First-principles data

With PET-OMAD-S (machine-learned potential), we obtain for orthorhombic TaTi3Si4 [Pmmm] (uniaxial strain ∥ [100]: +1.6%) an energy relative to the unstrained cell of 1.153 meV/atom and a uniaxial stress, positive in tension of 1.712 GPa.

With r²SCAN, we obtain for trigonal SrAlGeH [P3m1] a formation energy of -0.61 eV/atom.

Experiment gives unstrained Rb2SnCl6 (Fm-3m) an optical gap of 4.42 eV (powder, diffuse reflectance). Calculations on vacancy-ordered double perovskite Rb2SnCl6 (uniaxial strain ∥ [110]: +3%) with PBE+D3(BJ) yield a computed band gap of 2.46 eV.

With SevenNet-0 (machine-learned potential), we obtain for rhombohedral CaHgC2O6 [R-3] a volume of 12.8 Å³/atom.

With r²SCAN, we obtain for monoclinic YScAl4N6 [Cm] (using the YScGa4N6 cell parameters) a hole mass (harmonic mean over directions) of 1.485 m_e.

Calculations on rhombohedral TiZrO4 [R-3m] with GGA-PBEsol yield a mean electron effective mass of 0.92 m_e.

Calculations on monoclinic ZrGe3O8 [P2/c] (P2/c site ordering, fraction of unlike pairs = 50%) with GGA-PBE (remark: doubtful: it includes the strain energy of another functional's geometry) yield an energy relative to the C222 order of 4.032 meV/atom.

With r²SCAN, we obtain for cubic GaPt7 [Fm-3m] a density of states within about 0.2 eV of the Fermi level of 1.069 states/eV per atom.

Calculations on tetragonal Ba4Zr3SnO12 [P4/mmm] with GGA-PBEsol yield a computed band gap of 2.85 eV.

Calculations on L10 AuCu [P4/mmm] (+1% biaxial strain in the (001) plane) with r²SCAN yield a lowest optical phonon at the zone centre (negative if imaginary) of 140.5 cm⁻¹.

Calculations on a two-dimensional crystal of W2SSe3 with HSE06@PBE yield a computed smallest direct gap of 2.198 eV.

With GGA-PBEsol, we obtain for ScCdInO4 [R3m] (+1.6% biaxial strain in the (0001) plane) a volume of 14.0 Å³/atom.